{"compound": "wolframite NiWO4", "system": "Cl_O (next to 1 Ni and 2 W), 1 in 16", "method": "r2SCAN", "remark": "not the ground state", "lattice parameter a [Å]": 4.716, "cell parameter along the b axis [Å]": 5.727, "unit-cell edge length c [Å]": 5.006, "avg. dopant–NN distance (3 neighbors) [Å]": 2.366, "volumetric strain based on volume per atom [%]": 6.111}
{"compound": "Fe6Co3PtNi2", "space_group": "P4/mmm", "system": "Zn_Fe (site 2 of 3), 8.33% Zn", "method": "PBEsol", "lattice parameter a [Å]": 2.663, "unit-cell edge length c [Å]": 19.35, "avg. dopant–NN distance (12 neighbors) [Å]": 2.597, "volumetric strain based on volume per atom [%]": 0.470}
{"compound": "Y5BSe4", "space_group": "I4/m", "system": "Sc substituting for Y (next to 2 B and 4 Se), 1 in 15", "method": "r2SCAN", "lattice parameter a [Å]": 9.005, "unit-cell edge length c [Å]": 5.680, "avg. dopant–NN distance (6 neighbors) [Å]": 2.800, "volumetric strain based on volume per atom [%]": -0.997}
{"compound": "GdAlH6", "space_group": "R-3m", "method": "PBEsol", "lattice parameter a [Å]": 6.212, "unit-cell edge length c [Å]": 5.996, "mass per unit volume [g/cm^3]": 4.730, "mean NN distance [Å]": 1.794, "Gd–neighbour distance averaged over the 12 closest atoms [Å]": 2.285}
{"compound": "TaTi2SiC4", "space_group": "P3m1", "system": "Ge_C (next to 3 Si and 1 Ta), 1 in 16", "method": "r2SCAN", "lattice parameter a [Å]": 3.346, "unit-cell edge length c [Å]": 10.88, "avg. dopant–NN distance (4 neighbors) [Å]": 2.353, "volumetric strain based on volume per atom [%]": 3.776}
{"compound": "Pt5Ni3Si8", "space_group": "Pm", "method": "r2SCAN", "lattice parameter a [Å]": 5.445, "cell parameter along the b axis [Å]": 3.496, "unit-cell edge length c [Å]": 11.69}
{"compound": "In3As2Sb", "space_group": "P63mc", "system": "Si substituting for As (site 1 of 2), 1 in 12", "method": "r2SCAN", "lattice parameter a [Å]": 4.394, "unit-cell edge length c [Å]": 21.95, "avg. dopant–NN distance (4 neighbors) [Å]": 2.587, "volumetric strain based on volume per atom [%]": -0.389}
{"compound": "Mn2Pd6Sn", "space_group": "P-1", "method": "PBEsol", "lattice parameter a [Å]": 4.670, "cell parameter along the b axis [Å]": 4.858, "unit-cell edge length c [Å]": 6.273}
{"compound": "Ca2PtPd", "space_group": "Fm-3m", "method": "r2SCAN", "lattice parameter a [Å]": 6.953}
{"compound": "Ru2CuO6", "space_group": "P42/mnm", "method": "r2SCAN", "lattice parameter a [Å]": 4.483, "unit-cell edge length c [Å]": 9.150}
{"compound": "RuCo", "space_group": "P3m1", "system": "Ir_Co (site 3 of 5), 20% Ir", "method": "r2SCAN", "lattice parameter a [Å]": 2.660, "unit-cell edge length c [Å]": 20.67, "avg. dopant–NN distance (12 neighbors) [Å]": 2.645, "volumetric strain based on volume per atom [%]": 2.691}
{"compound": "cubic GaN", "system": "Ag_Ga, 1 in 16", "method": "r2SCAN", "lattice parameter a [Å]": 4.527, "avg. dopant–NN distance (4 neighbors) [Å]": 2.178, "volumetric strain based on volume per atom [%]": 1.978}
{"compound": "Cd7ZnS8", "space_group": "Amm2", "system": "N_S (site 1 of 6), 1 in 16", "method": "r2SCAN", "lattice parameter a [Å]": 4.042, "cell parameter along the b axis [Å]": 8.139, "unit-cell edge length c [Å]": 23.21, "avg. dopant–NN distance (4 neighbors) [Å]": 2.177, "volumetric strain based on volume per atom [%]": -2.903}
{"compound": "HfZr3Sb2P2", "space_group": "P3m1", "system": "Se_P (next to 3 Hf and 3 Zr), 1 in 8", "method": "r2SCAN", "lattice parameter a [Å]": 3.854, "unit-cell edge length c [Å]": 13.22, "avg. dopant–NN distance (6 neighbors) [Å]": 2.700, "volumetric strain based on volume per atom [%]": 0.688}
{"compound": "CoNiZnGe", "space_group": "F-43m", "method": "r2SCAN", "lattice parameter a [Å]": 5.743, "mass per unit volume [g/cm^3]": 8.965, "mean NN distance [Å]": 2.487, "separation of the closest pair of atoms [Å]": 2.487}
{"compound": "TiPd9Al2", "space_group": "P4/mmm", "system": "Li_Pd (site 3 of 4), 1 in 36", "method": "r2SCAN", "lattice parameter a [Å]": 3.902, "unit-cell edge length c [Å]": 11.46, "avg. dopant–NN distance (12 neighbors) [Å]": 2.721, "volumetric strain based on volume per atom [%]": -0.349}
{"compound": "Ba2CaYTe4", "space_group": "P2/m", "method": "r2SCAN", "lattice parameter a [Å]": 8.063, "cell parameter along the b axis [Å]": 4.642, "unit-cell edge length c [Å]": 8.235}
{"compound": "BaCu2Te2", "space_group": "Pnma", "method": "HSE06", "lattice parameter a [Å]": 10.23, "cell parameter along the b axis [Å]": 4.469, "unit-cell edge length c [Å]": 11.49, "mass per unit volume [g/cm^3]": 6.572, "mean NN distance [Å]": 2.794, "separation of the closest pair of atoms [Å]": 2.623, "experiment": "a = 10.124, b = 4.458, c = 11.464 Å (powder X-ray diffraction, on the paper's own axes)"}
{"compound": "Mg2ScTaO6", "space_group": "R3", "system": "Ti_Sc, 1 in 4", "method": "r2SCAN", "lattice parameter a [Å]": 5.195, "unit-cell edge length c [Å]": 13.99, "avg. dopant–NN distance (6 neighbors) [Å]": 2.080, "volumetric strain based on volume per atom [%]": -0.621}
{"compound": "MgCu2O4", "space_group": "Imma", "system": "N_O (next to 2 Cu and 2 Mg), 6.25% N", "method": "PBEsol", "lattice parameter a [Å]": 5.824, "cell parameter along the b axis [Å]": 5.862, "unit-cell edge length c [Å]": 8.212, "avg. dopant–NN distance (4 neighbors) [Å]": 2.005, "volumetric strain based on volume per atom [%]": 0.576}
{"compound": "Bi2O2Te", "space_group": "I4/mmm", "method": "HSE06", "lattice parameter a [Å]": 3.968, "unit-cell edge length c [Å]": 12.76, "experiment": "a = 3.98, c = 12.7 Å (tetragonal layered)"}
{"compound": "ScAgGa", "system": "thin (100)-oriented layer, about 9 Å thick ({11-20} on the underlying hexagonal axes)", "method": "PBEsol", "lattice parameter a [Å]": 6.236, "cell parameter along the b axis [Å]": 7.731, "mean NN distance [Å]": 2.698, "z_max − z_min of the atomic positions [Å]": 6.925}
{"compound": "Y2CoAl4Ge2", "system": "thin (001)-oriented layer, about 10 Å thick (on the ordered crystal's own axes)", "method": "PBEsol", "lattice parameter a [Å]": 4.084, "mean NN distance [Å]": 2.612, "z_max − z_min of the atomic positions [Å]": 6.892}
{"compound": "Sc3InGa2N6", "space_group": "Amm2", "method": "r2SCAN", "lattice parameter a [Å]": 4.482, "cell parameter along the b axis [Å]": 4.499, "unit-cell edge length c [Å]": 13.12}
{"compound": "Sb4Te3", "space_group": "R-3m", "system": "Ta substituting for Sb (6-fold site), 1 in 16", "method": "r2SCAN", "lattice parameter a [Å]": 4.302, "avg. dopant–NN distance (6 neighbors) [Å]": 2.850, "volumetric strain based on volume per atom [%]": -0.830}
{"compound": "AlB2-type MoB2", "system": "Zr_Mo, 25% Zr", "method": "r2SCAN", "lattice parameter a [Å]": 3.050, "unit-cell edge length c [Å]": 3.382, "avg. dopant–NN distance (12 neighbors) [Å]": 2.451, "volumetric strain based on volume per atom [%]": 4.007}
{"compound": "Zr3CP", "space_group": "Cmcm", "method": "r2SCAN", "lattice parameter a [Å]": 3.479, "cell parameter along the b axis [Å]": 11.05, "unit-cell edge length c [Å]": 8.671, "mass per unit volume [g/cm^3]": 6.309, "mean NN distance [Å]": 2.376, "separation of the closest pair of atoms [Å]": 2.285}
{"compound": "KPtO6I", "space_group": "P312", "method": "HSE06", "lattice parameter a [Å]": 5.160, "unit-cell edge length c [Å]": 6.071}
{"compound": "K2TeBr6", "space_group": "P21/c", "system": "Cl_Br (site 1 of 3), 4.17% Cl", "method": "HSE06", "lattice parameter a [Å]": 7.612, "cell parameter along the b axis [Å]": 8.088, "unit-cell edge length c [Å]": 13.02, "d_avg (doped site to nearest atom) [Å]": 2.555, "volumetric strain based on volume per atom [%]": -0.411}
{"compound": "GaAl3As3Sb", "space_group": "Amm2", "method": "HSE06", "lattice parameter a [Å]": 4.109, "cell parameter along the b axis [Å]": 8.218, "unit-cell edge length c [Å]": 11.61}
{"compound": "Tl2Cu2GeTe4", "space_group": "Fmm2", "method": "r2SCAN", "lattice parameter a [Å]": 11.68, "cell parameter along the b axis [Å]": 12.29, "unit-cell edge length c [Å]": 7.074}
{"compound": "β-TaNO", "space_group": "P21/c", "method": "r2SCAN", "lattice parameter a [Å]": 4.973, "cell parameter along the b axis [Å]": 5.034, "unit-cell edge length c [Å]": 5.187, "experiment": "a = 4.967, b = 5.035, c = 5.183 Å (baddeleyite (monoclinic), 300 K, powder XRD, on the paper's own axes)"}